C5H4Br2S4 (P21/c): theory against experiment

### Volume
| source | value | notes |
|---|---|---|
| experiment | 17.46 Å³/atom | 294 K, diffraction |
| r2SCAN+rVV10 | 16.41 Å³/atom | calculated |